r2SCAN run on KNaAl2Te4 in I422, under uniaxial strain of -1.5% in the [001] direction finished: theoretical smallest direct gap = 2.019 eV
vdW-DF-C09 run on VWC2 in R-3m, cell parameters taken from TaWC2 finished: density of states within about 0.2 eV of the Fermi level = 0.609 states/eV per atom, mean Fermi velocity = 5.003 10⁵ m/s
MACE-MPA-0 (machine-learned potential) run on Mg3CdZn2Se6 in P3m1 finished: energy of formation = -0.96 eV/atom
rev-vdW-DF2 run on WTaSTe3 in P3m1, P = 4 GPa finished: change in volume = -7.667 %
MS2 run on LiMg6GaO8 in P4/mmm, +2% uniaxial strain along [110], other dimensions held finished: mean electron mass = 0.41 m_e
PBE run on Ba2TiMoO6 in P4/mmm, -1% biaxial strain in the (001) plane finished: volume = 13.0 Å³/atom
PBE run on CaH2O2, two-dimensional (2D) nanosheet, +3% in-plane biaxial strain finished: electron affinity = 1.27 eV
CHGNet 0.3.0 (machine-learned potential) run on Si3Ge5 in P-43m, ε_biax = -1% in the (001) plane (remark: without LO-TO splitting) finished: top optical phonon = 254 cm-1
PBEsol run on RbFe2Bi2 in I4/mmm, AFM, alternating (100) planes finished: volume = 25.9 Å³/atom
rev-vdW-DF2 run on Ge2SbAlS5 in P3m1 finished: density = 4.086 g/cm³, mean distance to the nearest neighbour = 2.587 Å, lattice constant a = 3.737 Å, lattice constant c = 15.26 Å, mean distance from the S site to its first shell of neighbours = 2.666 Å
SevenNet-0 (machine-learned potential) run on AgLaTe2 in R-3m finished: volume = 31.5 Å³/atom
HSE06@PBE run on GeSi3O8 in Pmmm, +1.6% biaxial strain in the (001) plane finished: theoretical band gap = 5.54 eV
PBEsol run on SbAlNP in P3m1, cell parameters taken from GaAlNP (remark: without LO-TO splitting) finished: top optical phonon = 689 cm-1
r2SCAN run on MgCuO2 in P-6m2 finished: energy of formation = -1.75 eV/atom
PBEsol run on Hf3ZrO8 in Amm2, under uniaxial strain of +0.8% in the [100] direction finished: mean electron mass = 0.82 m_e
PBE0@PBE run on Rb2AgSbCl6 in Fm-3m, +2.4% (111) biaxial strain, out-of-plane dimension fixed finished: theoretical band gap = 3.01 eV
r2SCAN+D3(BJ) run on In4N3Sb in Pmm2 (remark: doubtful) finished: density of states within about 0.2 eV of the Fermi level = 0.151 states/eV per atom
PBEsol run on FeCo2Ni in P4/mmm, +1% (100) biaxial strain, out-of-plane dimension fixed finished: net moment = 1.61 μB/atom
PBEsol run on Y6ScAlN8 in C2/m, ε_biax = -0.5% in the (001) plane finished: volume = 13.1 Å³/atom
HSE03 run on AsSbSe2Te in R3m (remark: doubtful) finished: theoretical band gap = 0.46 eV
LDA run on Na4Ag4Se2TeS in I4mm, +0.8% uniaxial strain along [100] (remark: doubtful: the gap is so narrow that the bands may be crossed or inverted) finished: theoretical band gap = 0.06 eV
rSCAN run on TiTaNbMo3 in Cmm2, shear strain of +2.25% between the [001] and [010] directions finished: density of states within about 0.2 eV of the Fermi level = 0.906 states/eV per atom
revPBE run on Sn3V2O8, two-dimensional (2D) nanosheet finished: hole mass (harmonic mean over directions) = 1.540 m_e
r2SCAN run on LaTi3Si4 in Pm, ε_biax = -1.2% in the (010) plane finished: density of states within about 0.2 eV of the Fermi level = 0.550 states/eV per atom, energy relative to the unstrained cell = 3.447 meV/atom, mean in-plane stress, positive in tension = -2.356 GPa
PBE run on Sr2RhO2S2 in Imm2, under uniaxial strain of -1.5% in the [001] direction finished: volume = 18.6 Å³/atom
LDA run on Tl4Ga4S3Se5 in P3m1, ε_biax = +2% in the (0001) plane finished: volume = 25.7 Å³/atom
PBE run on cubic ReO3, under uniaxial strain of -1% in the [001] direction finished: lowest optical phonon at the zone centre (negative if imaginary) = 346.2 cm⁻¹
PET-OMAD-S (machine-learned potential) run on HfNb2CN2 in P3m1 finished: energy of formation = -1.21 eV/atom
PET-MAD-S 1.6 (machine-learned potential) run on Na3F2Cl in C2/c finished: transverse speed of sound in a polycrystal = 2.370 km/s, elastic Debye temperature = 313.2 K
optB86b-vdW run on Mo3ReS5Se3 in Pm, +1.5% biaxial strain in the (001) plane finished: density of states within about 0.4 eV of the Fermi level = 0.291 states/eV per atom
PBE+D3(BJ) run on InSbSe4 in Cmmm (remark: doubtful: it includes the strain energy of another functional's geometry) finished: energy of formation = -0.03 eV/atom
WC run on CuGaO2 in R3m, P = 3 GPa finished: volume = 11.7 Å³/atom; vs measured: CuGaO2 (R-3m) at ambient pressure: volume 11.32 Å³/atom (diffraction)